{"formula": "Mg2Ge2SbP3", "sg": "C2, monoclinic", "xc": "r²SCAN", "volume [Å³ per atom]": 24}
{"formula": "Ni2CoSc4", "sg": "I4/mmm, tetragonal", "case": "no spin", "xc": "r²SCAN", "volume [Å³ per atom]": 17}
{"formula": "MnCaSrO4", "sg": "I4mm, tetragonal", "xc": "r2SCAN+U", "net magnetic moment [μB per atom]": 0.0}
{"formula": "Ga5Pd2Mg5", "sg": "C2/m, monoclinic", "xc": "r2SCAN, with independent particles", "film's extinction coefficient k at 193 nm": 1.77, "film's refractive index n at 193 nm": 0.67, "thickness for an optical density of 3 at 193 nm [nm]": 66}
{"formula": "ordered MgSe0.75S0.25", "sg": "P-43m, cubic", "xc": "r2SCAN+rVV10", "calculated least direct gap [eV]": 3.37}
{"formula": "As4O5Cl2", "sg": "P21/c", "xc": "r2SCAN+rVV10", "bulk modulus [GPa]": 11}
{"formula": "Sn3Mg", "sg": "Pm-3m, cubic", "xc": "r²SCAN", "calculated band gap [eV]": 0.0}
{"formula": "Zr2Te3", "sg": "P-31c, trigonal", "xc": "r²SCAN", "net magnetic moment [μB per atom]": 0.0}
{"formula": "GaFeMn", "sg": "Pnma, orthorhombic", "xc": "r²SCAN", "shear modulus [GPa]": 70, "Young's modulus [GPa]": 178}
{"formula": "Al3AgAs2Te2", "sg": "P-4m2, tetragonal", "xc": "r2SCANh", "remark": "without LO-TO splitting", "highest zone-center phonon frequency [cm⁻¹]": 383}
{"formula": "HgAg2SiSe3S", "sg": "Cm, monoclinic", "xc": "DD-r2SCANH with spin-orbit coupling", "calculated band gap [eV]": 1.3}
{"formula": "Mo2Sr5N7", "sg": "P-1, triclinic", "measured": "volume = 17.53 Å³/atom (diffraction)", "xc": "r²SCAN", "volume [Å³ per atom]": 18}